First-principles data

compound & space group & system & theory & calculated E_gap [eV] & lab value \\
\hline
CaMoS4 & I41/a & - & MS2 & 0.64 & - \\
CuSn & P2₁/m & - & GGA-PBEsol & 0.00 & - \\
Sr2Ca4TeS5 & C2 & - & r2SCAN+D3(BJ) & 2.48 & - \\
Ta₃In & P4/mmm & uniaxially strained by +2.4% along [001], zero transverse strain & SCAN & 0.00 & - \\
Pt₃TeS₂Se₃ & Cm & uniaxial strain ∥ [010]: -2% & vdW-DF3-opt1 & 0.00 & - \\
Ba₂SrRuSe₆ & R3̄ & - & HISS & 0.00 & - \\
LaCuGa₂Al & I4̄m2 & fixed LaAgGa₂Al cell & GGA-PBEsol & 0.00 & - \\
Ti₆Al₃CN₂ & C2/m & - & GGA-PBEsol & 0.00 & - \\
Zr3MnO & Pm-3m & - & HSE & 0.00 & - \\
AcBr₂I & Cmcm & uniaxial strain ∥ [010]: +1% & GGA-PBEsol & 2.68 & - \\
Heusler MnPd₂In & - & (001) plane strained biaxially by +0.75% & PBEsol+DMFT & 0.00 & - \\
SrPtO₃ & Imma & (100) plane strained biaxially by -1% & HISS & 2.14 & - \\
YCuIn & C2/m & - & r2SCAN+rVV10 & 0.00 & - \\
FeGaSi & F4̄3m & fixed FeGaGe cell & HSE & 0.00 & - \\
SrNbNO₂ & P4mm & sheared by +3% between the [100] and [001] axes & HSE & 3.01 & unstrained SrNbNO2 (alloy, I4/mcm): band gap = 1.9 eV (optical absorption edge) \\
ordered In₀.₂Al₀.₈Sb₀.₂As₀.₈ & Imm2 & +1.5% biaxial strain in (001), no Poisson relaxation & HSE & 1.55 & - \\
Ga₂AlBSb₄ & R3m & - & AM05 & 0.00 & - \\
MgLaScCd & F-43m & -1% uniaxial strain along [100] & r²SCAN & 0.00 & - \\
ZrSn2S5Se & P3m1 & - & HISS & 1.54 & - \\
wurtzite aluminum antimonide & P6₃mc & +1.5% biaxial strain in (0001), no Poisson relaxation & DFT-LDA & 0.73 & unstrained AlSb (F-43m): band gap = 1.63 eV (300 K, bulk) \\
TiNi₂Si₂ & P4/mbm & fixed MoNi₂Si₂ cell & HSE & 0.00 & - \\
AgH4WNS4 & I-4 & - & DD-PBE0+SOC & 2.83 & - \\
BeHg2Se3 & Cmc21 & - & r²SCAN & 0.70 & - \\
Ba₂MgTe₂Cl₂ & I4/mmm & - & GGA-PBEsol & 1.48 & - \\